At the r2SCAN+D3(BJ) level, sulfur dioxide [P2₁] (remark: doubtful: two programs disagree under rVV10) shows a volume of 17.9 Å³/atom. In the lab, SO2 (Aea2) shows a volume of 18.45 Å³/atom (143 K, diffraction).